Computed values

## rock-salt YbAs
vdW-DF2 results
ΔH_f: -1.12 eV per atom
measured: formation enthalpy = -61.8 kcal/mol, or -1.34 eV/atom (NaCl structure)

## UN (Fm-3m)
PET-OMat (a learned potential that was trained on PBE), at its own relaxed structure and not DFT's results
ΔH_f: -1.34 eV per atom
measured: formation enthalpy = -294.6 kJ/mol (298 K)

## geikielite (MgTiO3) (R-3)
HSE06+D3 results
ΔH_f: -3.15 eV per atom
measured: formation enthalpy = -1573 kJ/mol (geikielite, rhombohedral, 298 K)

## monoclinic Cu2GeS3 (Cc)
revTPSS results
ΔH_f: -0.22 eV per atom
measured: formation enthalpy = -226 kJ/mol (298 K, EMF)

## Mn3Sn (P63/mmc)
r2SCAN results
ΔH_f: -0.03 eV per atom

## Cs2AgF4 (Cmce)
PBEsol results
ΔH_f: -2.10 eV per atom

## orthorhombic CaCl2 (Pnnm)
LDA results
ΔH_f: -2.63 eV per atom
measured: formation enthalpy = -795.7 kJ/mol (298 K, experimental value from the JANAF tables)

## alpha-Ta2C (P-3m1)
SCAN results
ΔH_f: -0.60 eV per atom
measured: formation enthalpy = -202.92 kJ/mol, or -0.70105 eV/atom (298 K)

## Th3N4 (R-3m)
vdW-DF2 results
ΔH_f: -1.77 eV per atom
measured: formation enthalpy = -1305.4 kJ/mol (hexagonal, 298 K)

## rock-salt YbTe
optB86b-vdW results
ΔH_f: -1.56 eV per atom

## rutile GeO2
r²SCAN+rVV10 results
ΔH_f: -1.90 eV per atom
measured: formation enthalpy = -138.7 kcal/mol (tetragonal, 298 K)

## P-phase NaNbO3 (Pbcm)
revPBE results
ΔH_f: -2.37 eV per atom
measured: formation enthalpy = -1325 kJ/mol (rhombic, 298 K)

## BeAlSiO4(OH) (P21/c)
vdW-DF2 results
ΔH_f: -2.79 eV per atom
measured: formation enthalpy = -2533 kJ/mol (euclase, 298 K)

## K2B4O7 (P-1)
MACE-MPA-0 (a learned potential that was trained on PBE), at its own relaxed structure and not DFT's results
ΔH_f: -2.36 eV per atom
measured: K2B4O7 (phase not stated): formation enthalpy = -796.9 kcal/mol (polycrystal, 298 K, solution calorimetry)

## AlOCl (Pmmn)
r2SCAN results
ΔH_f: -2.64 eV per atom
measured: formation enthalpy = -794.8 kJ/mol (powder, 298 K, solution calorimetry)

## Sr2ZnSn2OS6 (P-421m)
MS2 results
ΔH_f: -1.29 eV per atom

## Zn3As2 (P42/nmc)
r²SCANh results
ΔH_f: -0.25 eV per atom
measured: formation enthalpy = -136 kJ/mol

## C15 TaCo2
vdW-DF-cx results
ΔH_f: -0.25 eV per atom

## columbite NiNb2O6
vdW-DF2 results
ΔH_f: -2.59 eV per atom

## Zr5Sn3 (P63/mcm)
revPBE+D3 results
ΔH_f: -0.64 eV per atom
measured: formation enthalpy = -570 kJ/mol

## CaAlSiN3 (Cc)
r2SCAN results
ΔH_f: -1.53 eV per atom

## orthorhombic CaTa2O6
r²SCAN0 results
ΔH_f: -3.33 eV per atom

## SrMg3SiN4 (I41/a)
rVV10 results
ΔH_f: -1.08 eV per atom

## zinc-blende GaSb (F-43m)
revPBE results
ΔH_f: -0.18 eV per atom
measured: formation enthalpy = -41.9 kJ/mol, or -0.217 eV per atom

## NbI5 (P-1)
HSE06 results
ΔH_f: -0.52 eV per atom
measured: NbI5 (phase not stated): formation enthalpy = -270 kJ/mol, or -0.466 eV/atom (298 K)

## calciotantite (CaTa4O11)
revTPSS results
ΔH_f: -2.93 eV per atom

## Magnéli phase V5O9 (P-1)
PBEsol results
ΔH_f: -2.43 eV per atom
measured: formation enthalpy = -3393 kJ/mol (powder, 298.15 K, combustion calorimetry)

## Na2W2O7 (Cmce)
PBE0 results
ΔH_f: -2.17 eV per atom
measured: formation enthalpy = -574.8 kcal/mol (298 K)

## rock-salt CeN
PBE+D3 results
ΔH_f: -1.54 eV per atom
measured: formation enthalpy = -78.2 kcal/mol (298 K)

## pyrochlore Cd2Re2O7
r²SCAN+D4 results
ΔH_f: -1.59 eV per atom

## Eu2ZnGe2OS6 (P-421m)
BLYP results
ΔH_f: -1.27 eV per atom

## CsDyCdSe3 (Cmcm)
optB86b-vdW results
ΔH_f: -1.40 eV per atom